DFT results

| compound | space group | method | result | measured |
|---|---|---|---|---|
| argyrodite-type Ag7AsS6 | - | revPBE | unit-cell edge length a 10.809 Å | a = 10.475 Å (diffraction) |
| ZnY2BaO5 | Pnma, No. 62 | r²SCAN+D3 | unit-cell edge length a 12.288 Å; b 5.692 Å; c 7.043 Å | a = 12.337, b = 5.709, c = 7.07 Å (powder X-ray Rietveld refinement, on the paper's own axes) |
| CuH | P63mc | LAK | unit-cell edge length a 2.890 Å; c 4.648 Å | a = 2.893, c = 4.614 Å (diffraction) |
| Hg3Tl2Te4 | C2/c, No. 15 | DFT-HSE06 | unit-cell edge length a 13.171 Å; b 7.358 Å; c 14.456 Å; β 116.43 ° | - |
| alpha-TeO2 | P41212 | RPBE | unit-cell edge length a 5.195 Å; c 7.963 Å | a = 4.811, c = 7.613 Å (powder X-ray diffraction) |
| δ-yttrium dihydride | Fm-3m, No. 225 | DFT (LDA) | unit-cell edge length a 5.114 Å | a = 5.199 Å (diffraction) |
| zircon-type lutetium orthovanadate | - | optB86b-vdW | unit-cell edge length a 7.038 Å; c 6.225 Å | a = 7.026, c = 6.231 Å (zircon) |
| Au3Y | Pmmn, No. 59 | r²SCANh | unit-cell edge length a 4.993 Å; b 6.300 Å; c 5.051 Å | - |
| LaIn3 | Pm-3m | r²SCANh | unit-cell edge length a 4.760 Å | a = 4.739 Å |
| alpha-samarium | R-3m, No. 166 | DFT (LDA) | unit-cell edge length a 3.521 Å; c 25.386 Å | a = 3.629, c = 26.207 Å (α, 298 K) |
| sillenite-type bismuth silicon oxide | - | HSE06+D3 | unit-cell edge length a 9.992 Å | a = 10.1 Å (cubic, single crystal) |
| α-lithium iodate | - | B3LYP | unit-cell edge length a 5.548 Å; c 5.315 Å | a = 5.48, c = 5.17 Å (E2_3) |
| Tl2SnS3 | C2/m | B3LYP | unit-cell edge length a 25.281 Å; b 3.963 Å; c 7.770 Å; β 90.09 ° | - |
| Ba6Ge25 | P4132 | r²SCAN+D3 | unit-cell edge length a 14.543 Å | a = 14.563 Å (298 K, XRD) |
| Na6Si3OS8 | P21/c | DFT-r2SCAN | unit-cell edge length a 6.798 Å; b 14.330 Å; c 17.489 Å; β 112.23 ° | - |
| antifluorite potassium oxide | - | DFT-PBEsol | unit-cell edge length a 6.336 Å | a = 6.436 Å (anti-fluorite, 298 K) |
| defect chalcopyrite mercury gallium selenide | - | r²SCAN+rVV10 | unit-cell edge length a 5.756 Å; c 10.782 Å | a = 5.715, c = 10.78 Å (defect chalcopyrite, 298 K) |
| nickel | - | rev-vdW-DF2 | unit-cell edge length a 3.494 Å | a = 3.517 Å (fcc) |
| Al4BaSe7 | Pc, No. 7 | revPBE+D3 | unit-cell edge length a 7.591 Å; b 6.451 Å; c 14.526 Å; β 121.28 ° | - |
| ZnHoCsTe3 | Cmcm, No. 63 | BLYP | unit-cell edge length a 4.552 Å; b 17.814 Å; c 12.020 Å | a = 4.376, b = 16.721, c = 11.582 Å (153 K, X-ray diffraction, on the paper's own axes) |
| Cd12Ge17B8O58 | P-4, No. 81 | r²SCAN0 | unit-cell edge length a 14.874 Å; c 4.676 Å | a = 14.928, c = 4.697 Å (293 K, diffraction) |
| body-centered cubic sodium | - | revTPSS | unit-cell edge length a 4.213 Å | a = 4.235 Å (bcc) |
| hexagonal lanthanum oxide | P-3m1, No. 164 | revPBE | unit-cell edge length a 3.957 Å; c 6.261 Å | a = 3.938, c = 6.136 Å (P-3m1, 298 K) |
| EuK2SiSe5 | P2_1/c, No. 14 | PBE0 | unit-cell edge length a 11.747 Å; b 10.003 Å; c 9.014 Å; β 91.53 ° | - |
| orthorhombic perovskite neodymium scandate | - | MS2 | unit-cell edge length a 5.770 Å; b 8.014 Å; c 5.559 Å | a = 5.777, b = 8.007, c = 5.581 Å (diffraction, on the paper's own axes) |
| zircon-type YAsO4 | I41/amd | BEEF-vdW | unit-cell edge length a 7.156 Å; c 6.360 Å | a = 7.046, c = 6.289 Å (single crystal, single-crystal X-ray diffraction) |
| TmFeO3 | Pnma | r²SCAN0 | unit-cell edge length a 5.520 Å; b 7.526 Å; c 5.183 Å | a = 5.576, b = 7.584, c = 5.251 Å (diffraction, on the paper's own axes) |
| Pd2MnSn | Fm-3m | DFT-r2SCAN | unit-cell edge length a 6.390 Å | a = 6.38 Å (L21, 298 K) |
| tetragonal barium carbide | - | PBE0 | unit-cell edge length a 4.376 Å; c 7.216 Å | a = 4.396, c = 7.109 Å (tetragonal, CaC2 type) |
| Heusler FeCo2Ge | - | OFR2 | unit-cell edge length a 5.672 Å | a = 5.743 Å (powder X-ray diffraction) |
| YInO3 | P63cm | r²SCAN+D3 | unit-cell edge length a 6.271 Å; c 12.244 Å | a = 6.26, c = 12.249 Å (diffraction) |
| Ni2ZrSn | Fm-3m | DFT-PBE | unit-cell edge length a 6.315 Å | a = 6.266 Å (diffraction) |